[PET-MAD-S 1.6 (machine-learned potential)] PbSiGe2 in R3m (remark: without LO-TO splitting): highest-frequency Γ mode without LO–TO splitting = 369 cm^-1
[PBE] Bi2O2Se in No. 139 (remark: doubtful: it includes the strain energy of another functional's geometry): E_form = -0.92 eV/atom; vs experimental value: formation enthalpy = -438 kJ/mol (give or take 0.035, at 298 K, from decomposition pressures)